Calculated properties

crystal & space group & case & observed & functional & result \\
\hline
MoAl4 & Cm & substitutional Zn impurity at the Al site (Zn_Al) (site 1 of 7), 1-in-24 replacement & - & HSE06 & density of states within about 0.4 eV of the Fermi level 0.286 states/eV per atom \\
trirutile Fe2TeO6 & - & - & ordered moment = 4.19 μB (powder, for Fe, 4.2 K, neutron diffraction) & PBEsol & density of states within about 0.4 eV of the Fermi level 0.514 states/eV per atom; spin polarisation near the Fermi level -50.98 %; largest spin moment on one atom 1.163 μB \\
Y3Pt8Cu & Cm & neutral antisite Y on the Pt sublattice (Y_Pt) (site 1 of 4), 36-atom supercell & - & PBEsol & density of states within about 0.4 eV of the Fermi level 0.534 states/eV per atom \\
Ta2W3S5Se5 & Cm & - & - & r2SCAN+D3(BJ) & density of states within about 0.4 eV of the Fermi level 0.222 states/eV per atom \\
Sn3Ge8Si3 & P1 & substitutional In impurity at the Si site (In_Si) (next to 4 Ge), 1-in-6 replacement & - & SG4 & density of states within about 0.4 eV of the Fermi level 0.128 states/eV per atom \\
InB3P2As2 & Amm2 & substitutional Cd impurity at the In site (Cd_In), 16.7% Cd doping & - & HSE06 & density of states within about 0.4 eV of the Fermi level 0.052 states/eV per atom \\
Nb2RhAu2 & Immm & - & - & r2SCAN & density of states within about 0.4 eV of the Fermi level 0.691 states/eV per atom \\
CaMg8 & I4/mmm & substitutional Zn impurity at the Mg site (Zn_Mg) (next to 1 Ca and 11 Mg), 1-in-24 replacement & - & r2SCAN+D3(BJ) & density of states within about 0.4 eV of the Fermi level 0.435 states/eV per atom \\
NaCl-type NpSb & - & - & ordered moment = 2.5 μB (polycrystal, for Np) & HSE06 & density of states within about 0.4 eV of the Fermi level 1.168 states/eV per atom; spin polarisation near the Fermi level 88.55 %; largest spin moment on one atom 3.640 μB \\
Ru2Cl5I & Amm2 & neutral Cl vacancy (site 1 of 3), 32-atom cell & - & rVV10 & density of states within about 0.4 eV of the Fermi level 0.787 states/eV per atom \\
Zn2In2PNO2 & Pm & - & - & LDA & density of states within about 0.4 eV of the Fermi level 0.077 states/eV per atom \\
purple plague (AuAl2) & - & substitutional Mo impurity at the Au site (Mo_Au), 25% Mo doping & - & rMS-RPBEl & density of states within about 0.4 eV of the Fermi level 0.446 states/eV per atom \\